Computed values

Ba2TiSnO6 (Fm-3m), at 4 GPa by PBEsol (remark: without LO-TO splitting) -> maximum zone-center phonon frequency (no LO-TO splitting) 775 cm^-1
Mo$_3$WS$_8$ (Imm2) by PET-OMat-S+D3(BJ) (machine-learned potential) (remark: without LO-TO splitting) -> maximum zone-center phonon frequency (no LO-TO splitting) 459 cm^-1
TiSiO$_4$ (titanium orthosilicate) (Cmmm) by r2SCAN (remark: without LO-TO splitting) -> maximum zone-center phonon frequency (no LO-TO splitting) 874 cm^-1
Al$_4$TeSe$_2$S (R3m) by PET-MAD-S 1.6+D3(BJ) (machine-learned potential) (remark: without LO-TO splitting) -> maximum zone-center phonon frequency (no LO-TO splitting) 451 cm^-1
PdCo$_3$Si$_4$ (R3) by GFN1-xTB (tight binding) (remark: without LO-TO splitting) -> maximum zone-center phonon frequency (no LO-TO splitting) 380 cm^-1
Rh5CoAl6 (Cmmm) by PET-OMat-S (machine-learned potential) (remark: without LO-TO splitting) -> maximum zone-center phonon frequency (no LO-TO splitting) 393 cm^-1
AlB$_3$N$_3$P (Pmm2) by GFN1-xTB (tight binding) (remark: without LO-TO splitting) -> maximum zone-center phonon frequency (no LO-TO splitting) 1195 cm^-1
Nb$_2$S$_3$Se (P$\bar{6}$m2) by GFN1-xTB (tight binding) (remark: without LO-TO splitting) -> maximum zone-center phonon frequency (no LO-TO splitting) 354 cm^-1
Sn5GeSi4 (R3m) by PBEsol (remark: without LO-TO splitting) -> maximum zone-center phonon frequency (no LO-TO splitting) 371 cm^-1
GaAl2AsSb2 (Imm2) by PBEsol (remark: without LO-TO splitting) -> maximum zone-center phonon frequency (no LO-TO splitting) 347 cm^-1
AlGaSeO$_6$ (P$\bar{4}$2$_1$m) by PET-MAD-S 1.6 (machine-learned potential) (remark: without LO-TO splitting) -> maximum zone-center phonon frequency (no LO-TO splitting) 833 cm^-1
AuO2 (P42/mnm) by rVV10 (remark: without LO-TO splitting) -> maximum zone-center phonon frequency (no LO-TO splitting) 586 cm^-1
zincite (zinc oxide), under biaxial strain of -2.4% in the (0001) plane by PBEsol (remark: without LO-TO splitting) -> maximum zone-center phonon frequency (no LO-TO splitting) 557 cm^-1; vs experiment: ZnO (P63mc): highest zone-centre phonon 552 cm⁻¹ (the silent B1 mode, at 10 K, by inelastic neutron scattering, on a single crystal)
NiCo$_4$Ru$_5$ (P4/mmm) by MACE-MPA-0 (machine-learned potential) (remark: without LO-TO splitting) -> maximum zone-center phonon frequency (no LO-TO splitting) 212 cm^-1
ZnCd$_2$MgS$_4$ (P3m1) by PBEsol (remark: without LO-TO splitting) -> maximum zone-center phonon frequency (no LO-TO splitting) 371 cm^-1
AlGa$_2$NSb$_2$ (I$\bar{4}$m2) by PET-MAD-S 1.6 (machine-learned potential) (remark: without LO-TO splitting) -> maximum zone-center phonon frequency (no LO-TO splitting) 405 cm^-1